{"formula": "alpha-GaN", "experiment": "formation enthalpy = -37.7 kcal/mol, or -0.817 eV/atom (N2 equilibrium pressure)", "xc": "OFR2", "E_f [eV/atom]": -0.6}
{"formula": "Ga4Pb4GeS12", "sg": "P-42_1c, no. 114", "experiment": "band gap = 2.35 eV (tetragonal, approximate)", "xc": "HSE06", "computed bandgap [eV]": 3.2}
{"formula": "hexagonal GaPtMn", "experiment": "a = 4.331, c = 5.574 Å (300 K, neutron powder diffraction)", "xc": "PBE+D3", "cell length a [Å]": 4.305, "lattice parameter c [Å]": 5.423}
{"formula": "MoNa3O4Cl", "sg": "P4/nmm, no. 129", "experiment": "volume = 16.66 Å³/atom (296 K, diffraction)", "xc": "r2SCAN", "volume [Å³ per atom]": 16}
{"formula": "orthorhombic CuGeO3", "sg": "Pmma, no. 51", "xc": "r2SCAN+D4, with HSE06's ε∞", "ε_s": 7}
{"formula": "Ag", "sg": "Fm-3m", "experiment": "shear modulus = 30.3 GPa (fcc), Young's modulus = 75 GPa (fcc), Poisson's ratio = 0.38 (bulk), C11 = 124 GPa (single crystal, 300 K), C12 = 93.4 GPa (fcc, 298 K)", "xc": "OFR2", "modulus of elasticity in shear (isotropic) [GPa]": 32.1, "Young's modulus of a randomly oriented polycrystal [GPa]": 88.2, "isotropic transverse contraction ratio": 0.375, "c11 [GPa]": 141, "c12 [GPa]": 106, "c13 [GPa]": 106}
{"formula": "β-AlNi", "experiment": "shear modulus = 71.5 GPa (B2, 298 K), Young's modulus = 183.1 GPa (ultrasonic pulse-echo), Poisson's ratio = 0.31 (single crystal, aggregate average of measured single-crystal constants), C11 = 212 GPa (B2, single crystal, 298 K), C12 = 143 GPa (B2, single crystal, 298 K)", "xc": "PBE0", "modulus of elasticity in shear (isotropic) [GPa]": 89.5, "Young's modulus of a randomly oriented polycrystal [GPa]": 229, "isotropic transverse contraction ratio": 0.279, "c11 [GPa]": 249, "c12 [GPa]": 134, "c13 [GPa]": 134}
{"formula": "rock-salt PbSe", "experiment": "bulk modulus = 54 GPa (cubic, from elastic constants)", "xc": "r2SCAN+rVV10", "bulk modulus B_0 [GPa]": 54}
{"formula": "trirutile Ta2CoO6", "experiment": "optical gap = 3.22 eV (taking the gap as direct, at an unstated temperature, by diffuse reflectance, on a powder)", "xc": "HSEsol", "computed smallest direct band-gap energy E_g,dir [eV]": 3.81}
{"formula": "alpha-MoNa2O4", "experiment": "optical gap = 4.57 eV (absorption edge from [F(R)hv]^2 plot, UV-Vis diffuse reflectance)", "xc": "r2SCANh", "computed smallest direct band-gap energy E_g,dir [eV]": 5.83}
{"formula": "rock-salt NbC", "sg": "Fm-3m", "experiment": "bulk modulus = 320 GPa (298 K, isothermal)", "xc": "LAK", "bulk modulus B_0 [GPa]": 301}
{"formula": "CdSr2Ge2OS6", "sg": "P-42_1m, no. 113", "xc": "optB86b-vdW", "volume [Å³ per atom]": 24}
{"formula": "FeGdO3", "sg": "Pnma, no. 62", "experiment": "volume = 11.50 Å³/atom (diffraction)", "xc": "RPBE", "volume [Å³ per atom]": 12}
{"formula": "BiRbGeS4", "sg": "P2_1/c, no. 14", "xc": "r2SCAN+rVV10", "E_f [eV/atom]": -0.8}
{"formula": "FeHoO3", "sg": "Pnma, no. 62", "experiment": "volume = 11.22 Å³/atom (diffraction)", "xc": "LDA", "volume [Å³ per atom]": 10}
{"formula": "IrS2", "sg": "Pnma, no. 62", "experiment": "optical gap = 0.9 eV (298 K)", "xc": "HSE06", "computed bandgap [eV]": 1.4}
{"formula": "Nb2CaO6", "sg": "Pbcn, no. 60", "xc": "PBE0", "electronic contribution to the dielectric constant": 4.05}
{"formula": "argyrodite-type Ag8SiS6", "sg": "Pna2_1, no. 33", "xc": "r2SCAN+D4", "remark": "it relaxed far from the starting structure", "E_f [eV/atom]": -0.3}
{"formula": "tetragonal SrC2", "experiment": "volume = 19.09 Å³/atom (diffraction)", "xc": "PBE+D3", "volume [Å³ per atom]": 19}
{"formula": "Ni13Nd3B2", "sg": "P6/mmm, no. 191", "experiment": "Ni13Nd3B2 (phase not stated): saturation moment per atom = 0.381 μB (4.2 K, at 9 T)", "xc": "HSEsol", "remark": "in its own antiferromagnetic order; 4f moments left out", "total magnetic moment per atom [μ_B/atom]": 0.0}
{"formula": "WCl4", "sg": "C2/m", "experiment": "formation enthalpy = -443.08 kJ/mol (298 K)", "xc": "BEEF-vdW", "E_f [eV/atom]": -1.0}
{"formula": "ScSI", "sg": "Pmmn, no. 59", "xc": "LDA", "computed bandgap [eV]": 1.3}
{"formula": "monoclinic Sm2O3", "experiment": "volume = 14.97 Å³/atom (diffraction)", "xc": "HSE06+D3", "volume [Å³ per atom]": 14}
{"formula": "BaMnF4", "sg": "Cmc21", "experiment": "ordered moment = 4.8 μB (for Mn, neutron diffraction)", "xc": "HSE06+D3", "m_spin(Mn) [μB]": 4.20}